Simulation summary

trigonal As1 Pb1 Tl1 [P-3m1] was studied in DFT (r2SCAN), where its atomic volume equals 28.9 Å^3/atom.
Within r²SCAN+rVV10, tetragonal Pb2 S4 Zr1 [I4/mmm] is found to have an atomic volume of 25.7 Å^3/atom.
NaZn2AlTe4 [I-4] was studied in DFT (r2SCAN), where its atomic volume equals 31.2 Å^3/atom.
trigonal K2 Rh3 S6 [P-31m] was studied in DFT (r2SCAN), where its atomic volume equals 21.7 Å^3/atom.
monoclinic Na3 S12 Sc7 [C2/m] was studied in DFT (r2SCAN), where its atomic volume equals 20.6 Å^3/atom.
tetragonal Bi2 O1 S2 [P4/nmm] was studied in r²SCAN+D4, where its atomic volume equals 21.8 Å^3/atom.
trigonal C2 Nb1 S4 Ta3 [P3m1] was studied in optB86b-vdW, where its atomic volume equals 15.9 Å^3/atom.
Within DFT (r2SCAN), trigonal Cs1 Lu1 Mo2 O8 [P-3m1] is found to have an atomic volume of 20.9 Å^3/atom.
tetragonal Al3 Ba1 In1 [I4mm] was studied in DFT (r2SCAN), where its atomic volume equals 25.1 Å^3/atom.
cubic Bi1 Cs2 F6 Tl1 [Fm-3m] was studied in DFT (r2SCAN), where its atomic volume equals 23.5 Å^3/atom. In the lab, it shows a volume of 23.01 Å³/atom (diffraction).
orthorhombic Cu1 P1 S1 [Pnma] was studied in DFT (r2SCAN), where its atomic volume equals 17.3 Å^3/atom.
KAl(CN2)2 [I41/acd] was studied in DFT (r2SCAN), where its atomic volume equals 14.5 Å^3/atom.
Within r²SCAN+rVV10, tetragonal I8 Li3 Na1 Zn2 [P-4] is found to have an atomic volume of 36.2 Å^3/atom.
ScNi2Cu2 [I4/mmm] was studied in DFT (r2SCAN), where its atomic volume equals 12.8 Å^3/atom.
Within rev-vdW-DF2, monoclinic S2 Sb1 Tl1 [Pm] is found to have an atomic volume of 27.2 Å^3/atom. In experiments on S2 Sb1 Tl1 (P-1), the volume is 26.66 Å³/atom (diffraction).
Within r²SCAN+rVV10, rhombohedral As2 Pb2 Sr1 [R-3m] is found to have an atomic volume of 30.0 Å^3/atom.
Within DFT (r2SCAN), rhombohedral Ag2 Nb1 O6 Ta1 [R3] is found to have an atomic volume of 12.2 Å^3/atom.
Within DFT (r2SCAN), orthorhombic Al1 Ba6 Si5 [Amm2] is found to have an atomic volume of 32.8 Å^3/atom.
NaReN2 [P63/mmc] was studied in DFT (r2SCAN), where its atomic volume equals 10.4 Å^3/atom.
tetragonal Br2 Zn1 [P41212] was studied in DFT (r2SCAN), where its atomic volume equals 30.6 Å^3/atom. Experiment gives Br2 Zn1 (I41/acd) a volume of 29.42 Å³/atom (diffraction).
hexagonal B2 Sc2 Sn1 [P-6m2] was studied in DFT (r2SCAN), where its atomic volume equals 15.0 Å^3/atom.
Rb2Ge2Si2O7 [P-31m] was studied in r²SCAN+rVV10, where its atomic volume equals 15.6 Å^3/atom.
Within DFT (r2SCAN), orthorhombic B6 Fe2 Lu1 [Immm] is found to have an atomic volume of 8.7 Å^3/atom.
Within DFT (r2SCAN), La5LuIn2 [Pmmm] is found to have an atomic volume of 31.6 Å^3/atom.